Computed values

## IrRu$_{4}$Sc$_{6}$ [Imm2]
MACE-MPA-0 (machine-learned potential) results
shear modulus (Hill average): 49.33 GPa
Young's modulus (Hill average): 130.5 GPa
highest zone-centre vibration of the computed cell: 260.6 cm⁻¹
energy of mixing from Sc6Ir5 and Sc6Ru5 in the Immm structure: -11.01 meV/atom
Poisson's ratio (Hill average): 0.323
longitudinal speed of sound in a polycrystal: 5.089 km/s

## PtSi$_{2}$ [Pnnm]
r2SCAN+SOC results
density of states within about 0.2 eV of the Fermi level: 0.308 states/eV per atom

## Pd$_{2}$ZrSi$_{2}$(0 1 0) [Cmc2$_{1}$], thickness t = 22.4 Å
rev-vdW-DF2 results
work function: 4.52 eV

## TaRh2 [Cmmm], (010) surface, 17.9 Å film
rev-vdW-DF2 results
calculated band gap: 0.00 eV

## ZrRhAs [P-62m]
PBEsol results
density of states within about 0.2 eV of the Fermi level: 0.457 states/eV per atom
shear modulus (Hill average): 80.23 GPa
Young's modulus (Hill average): 211.2 GPa
elastic constant C11: 286.2 GPa
elastic constant C12: 139.8 GPa
elastic constant C13: 148.3 GPa

## HfTi4C2N3 [I4mm], (110) surface, 6.5 Å film
r2SCAN results
surface energy: 1.56 J/m²

## PtCu3 [Pm-3m], Cr substituting for Cu, 1 in 24
HSE06 results
substitution energy: -0.02 eV

## In$_{9}$AgNi$_{5}$ [P31m]
PBEsol results
elastic constant C33: 208.9 GPa
elastic constant C44: 52.77 GPa
Poisson's ratio (Hill average): 0.296

## Mg3Zn4O7 [C2]
HSE06 results
calculated widest gap near the Fermi level: 3.506 eV
calculated gap between filled and empty levels: 3.506 eV

## W$_{3}$NbS$_{6}$Se$_{2}$ [P3m1], neutral Nb monovacancy ($\mathrm{V_{Nb}}$), 48-atom supercell, referenced to the pure elements
r2SCAN results
remark: doubtful: it includes the strain energy of another functional's geometry
defect formation energy: 5.82 eV

## Ga$_{3}$Ir$_{2}$Sc$_{3}$ [P31m], Lu substitutional on Sc ($\mathrm{Lu_{Sc}}$), substitution level 1/9
OFR2 results
density of states within about 0.4 eV of the Fermi level: 0.597 states/eV per atom

## SnPb$_{4}$Se$_{5}$(1 0 0) [Immm], thickness t = 4.3 Å
GAM results
ionization potential: 4.49 eV

## Rh$_{2}$RuScB [P4/mmm], neutral interstitial H ($\mathrm{H_{i}}$), 30 atoms per supercell
r2SCAN+rVV10 results
density of states within about 0.4 eV of the Fermi level: 0.495 states/eV per atom

## Ag15In4Bi [P4/mmm], neutral Ag vacancy (site 3 of 6), 40-atom cell, from the pure elements
r2SCAN+SOC results
remark: doubtful: it includes the strain energy of another functional's geometry
defect formation energy: 0.59 eV

## SrCo4Ge6, (001) film, about 8 Å thick (on the ordered crystal's own axes), with Pb for the outermost Ge
PBEsol results
work function: 4.28 eV

## PbGaF5 [C2/c]
r2SCAN results
remark: doubtful: it relaxed to a cell whose proportions differ from the given one's by over 8%
energy of formation: -2.76 eV per atom

## Ge$_{9}$C, (010) surface slab, approximately 8 Å thick
MS-PBEl results
electron affinity: 4.44 eV

## Ga$_{4}$Al$_{2}$Co$_{5}$ [Imm2]
r2SCAN results
volume: 12.2 Å³ per atom

## Au$_{2}$Y$_{2}$Si$_{3}$ [P2$_{1}$/m], neutral Si monovacancy ($\mathrm{V_{Si}}$) (3-fold site), 28-atom supercell, referenced to the pure elements
r2SCAN+SOC results
remark: doubtful: it includes the strain energy of another functional's geometry
defect formation energy: 1.18 eV

## GaAlCu$_{2}$O$_{4}$ [Imm2]
SevenNet-l3i5 (machine-learned potential) results
volume: 10.8 Å³ per atom

## Ir$_{3}$La$_{7}$ [P6$_{3}$mc], neutral interstitial H ($\mathrm{H_{i}}$), supercell of 40 atoms, under lanthanum-rich conditions
PBEsol results
defect formation energy: -0.85 eV

## GeP [R$\bar{3}$m], 2D sheet, 2 monolayers
HSE06+D3(BJ) results
calculated band gap: 1.18 eV
expt.: bulk GeP (C2/m): band gap 0.9 eV

## L12-ordered CuAu$_{3}$, Hf substitutional on Au ($\mathrm{Hf_{Au}}$), x_Hf = 16.7%
HSE06 results
density of states within about 0.4 eV of the Fermi level: 0.397 states/eV per atom

## W5Mo3 [R32], (10-10) surface, 8.2 Å film
r2SCAN results
density of states within about 0.2 eV of the Fermi level: 0.877 states/eV per atom

## Sr$_{5}$O$_{4}$ [I4/m]
PBEsol results
volume: 19.7 Å³ per atom

## Ga$_{6}$In$_{3}$TlMg$_{6}$ [C2]
MACE-MPA-0 (machine-learned potential) results
highest zone-centre vibration of the computed cell: 230.6 cm⁻¹
energy of mixing from Mg3In2Ga3 and Mg3Tl2Ga3 in the Immm structure: 2.381 meV/atom

## Nb$_{2}$Ta$_{2}$As$_{5}$P$_{3}$ [Cm], neutral As self-interstitial ($\mathrm{As_{i}}$), 36-atom supercell, referenced to the pure elements
PBEsol results
remark: doubtful: a label or description may not fit the structure that was computed
defect formation energy: 3.96 eV

## PtHf$_{3}$Se$_{8}$ [P$\bar{3}$m1], neutral Pt-on-Se antisite defect ($\mathrm{Pt_{Se}}$) (site 4 of 4), 48-atom supercell, referenced to the pure elements
rVV10 results
defect formation energy: 1.47 eV

## Pt$_{4}$Rh$_{5}$Ir [P4/mmm]
SevenNet-l3i5 (machine-learned potential) results
bulk modulus: 261 GPa

## BaMgAg2In [I-4m2], (100) surface, 4.5 Å film
r2SCAN results
mean distance to the nearest neighbour: 2.891 Å
distance between the film's outermost nuclei: 2.697 Å
shortest distance between two atoms: 2.747 Å

## Nb5In2 [C2/m]
MACE-MPA-0 (machine-learned potential) results
energy of formation: 0.02 eV per atom

## MgZn2Se3 [I-4m2], (100) surface, 10.1 Å film
HSE06 results
surface energy: 0.40 J/m²